Computed values

crystal  space group  case  functional  remark  result  experiment
Ag3Sn  P6_3/mmc  -  DFT (PBEsol)  -  E_form -0.04 eV atom⁻¹  Ag3Sn (Pmmn): formation enthalpy -16.8 kJ/mol, or -0.0435 eV/atom (298 K)
Fe5Co2Ni  P4/mmm  -  SOGGA11  doubtful: it includes the strain energy of another functional's geometry  relative energy E_rel (reference: I4/mmm ordering) 0.395 meV atom⁻¹  -
C4F12O5Sb2  C2/c  at 3 GPa  rVV10  -  cell volume per atom 12.1 Å³/atom  C4F12O5Sb2 (C2/c) at ambient pressure: volume 14.76 Å³/atom (diffraction)
Ni3Pt  P6_3/mmc  with the lattice vectors of Ni3Fe  optPBE-vdW  -  magnetic moment per atom 0.54 μ_B/atom  unstrained Ni0.75Pt0.25 (alloy): saturation moment per atom 0.44 μB
CuCd2ScTe4  C2  -  DFT (PBEsol)  -  relative energy E_rel (reference: I-42m ordering) -1.463 meV atom⁻¹  -
ordered Cd0.2Zn0.8O  I4/mmm  -  MS0  -  calculated bandgap 0.22 eV  -
WN  P63mc  -  HSE06 hybrid DFT  doubtful: it includes the strain energy of another functional's geometry  total-energy difference E − E_Pnma 213.7 meV atom⁻¹  -
W3VS8  P-6m2  -  r²SCAN+D3(BJ)  -  cell volume per atom 17.8 Å³/atom  -
YFeB  P4/nmm  P = 8 GPa  DFT-LDA  -  magnetic moment per atom 0.00 μ_B/atom  -
B2 NiMn  Pm-3m  -  DFT (PBEsol)  -  cell volume per atom 11.8 Å³/atom  volume 13.23 Å³/atom (diffraction)
CsFeF6  R-3  -  MS1  -  E_form -2.17 eV atom⁻¹  -
MgAl2SnO6  P-3m1  -  MACE-MPA-0+D3(BJ) (machine-learned potential)  -  Voigt–Reuss–Hill shear modulus 66.30 GPa; polycrystalline Young's modulus (Hill) 167.6 GPa; stiffness matrix element C11 294.9 GPa; stiffness matrix element C12 115.4 GPa; stiffness matrix element C13 64.45 GPa; stiffness matrix element C33 118.0 GPa  -